Crystal	Space group	experimental value	Theory	Result
In$_{2}$GaAlSiTe$_{4}$	#1	-	r²SCAN+rVV10	b-axis lattice thermal conductivity at room temperature from the Boltzmann transport equation with r2SCAN 4.08 W/(m K); c-axis κ$_{lat}$ at room temperature from first-principles Boltzmann transport (r²SCAN) 4.35 W/(m K); cutoff MFP giving half of the total lattice thermal conductivity at room temperature by the BTE with the r2SCAN meta-GGA 114.7 nm; average lattice thermal conductivity κ$_{L}$ at room temperature without isotope scattering (Boltzmann transport equation, r2SCAN) 4.34 W/(m K); LTC in the direction of easiest heat flow at room temperature from the phonon Boltzmann equation at the r2SCAN level 4.60 W/(m K)
monocalcium aluminate	#4	CaAl2O4 (orthorhombic): formation enthalpy -2326 kJ/mol, or -3.444 eV/atom	r²SCAN	ΔH$_{f}$ -3.31 eV per atom
iron(II) oxide	#131	FeO (R-3m): volume 10.04 Å³/atom (12 K, diffraction)	r²SCAN+U	volume 12.2 Å^3/atom
α-silicon nitride	-	Young's modulus 310 GPa (α, ceramic); Si3N4 (phase not stated): shear modulus 123 GPa	r²SCAN	shear modulus of elasticity 145 GPa; elastic modulus (E) 362 GPa